Simulation summary

Task: estimate the r2SCAN+rVV10 result for tetragonal CrRhPd6 (space group P4/mmm) (-2% isotropic strain within the (110) plane) (remark: doubtful).
Answer: total magnetic moment per atom 0.00 μB/atom

Task: estimate the PET-OMat-S (machine-learned potential) result for CoCu6Al (space group P4/mmm).
Answer: G_H 57.02 GPa, Hill Young's modulus E_H 150.8 GPa, isotropic Poisson ratio (VRH) 0.323, polycrystalline longitudinal sound velocity 5.174 km/s, shear sound speed (polycrystalline) 2.649 km/s and Debye temperature derived from elastic moduli 386.6 K

Q: What does r2SCAN+rVV10 give for rhombohedral palladium(II) selenide (PdSe) (space group R-3m)?
A: The volume per atom is 19.3 Å³ per atom.
As measured, PdSe (P42/mbc) has a volume of 19.50 Å³/atom (153 K, diffraction).

Q: What does MACE-MPA-0 (machine-learned potential) give for rhombohedral Zr3O (space group R32)?
A: The volume per atom is 18.4 Å³ per atom.
Experimentally, Zr3O (R-3c) has a volume of 17.83 Å³/atom (diffraction).

Q: What does AM05 give for rhombohedral RbNa2Au3BiP (space group R3m) (remark: doubtful)?
A: The electron effective mass is 0.24 mₑ.

Task: estimate the DFT-r2SCAN result for tetragonal WPd2NiGe2 (space group P-4m2).
Answer: volume per atom 14.9 Å³ per atom

Task: estimate the HISS result for triclinic YSO (space group P1).
Answer: calculated band gap E_g 3.59 eV

Q: What does r2SCANh give for hexagonal YTeF (space group P6_3/mmc)?
A: The calculated direct band gap is 1.889 eV.

Task: estimate the HISS result for orthorhombic Gd4PtHg2Ga (space group Pmmm) (-1.5% [010] uniaxial strain).
Answer: calculated band gap E_g 0.00 eV

Q: What does r2SCAN+D3(BJ) give for hexagonal CdSiN2 (space group P-6m2) (fixed ZnSiN2 cell)?
A: The density of states within about 0.2 eV of the Fermi energy is 0.337 states/eV per atom and the average electron speed at the Fermi level is 5.809 10⁵ m/s.

Q: What does DFT-r2SCAN give for cubic NbMoRuCo (space group F-43m) (+1.2% [111] uniaxial strain) (remark: doubtful)?
A: The volume per atom is 14.8 Å³ per atom.

Q: What does WC give for Cu2ZnSnS4 (space group I-4) (at 16 GPa)?
A: The calculated direct band gap is 0.884 eV.

Q: What does DFT-PBEsol give for tetragonal Sc5RuPd4 (space group P4/mmm)?
A: The min. optical phonon freq. at Γ (imag. as negative) is 51.32 cm⁻¹.

Task: estimate the MGGAC result for WVSTe3 (space group P3m1) (spins ferromagnetic).
Answer: calculated band gap E_g 0.00 eV

Task: estimate the LAK result for orthorhombic W2Si3Ge (space group Amm2) (-2.4% [100] uniaxial strain).
Answer: density of states within about 0.2 eV of the Fermi energy 0.075 states/eV per atom

Task: estimate the SCAN result for tetragonal HfIr (space group P4/mmm).
Answer: volume per atom 16.7 Å³ per atom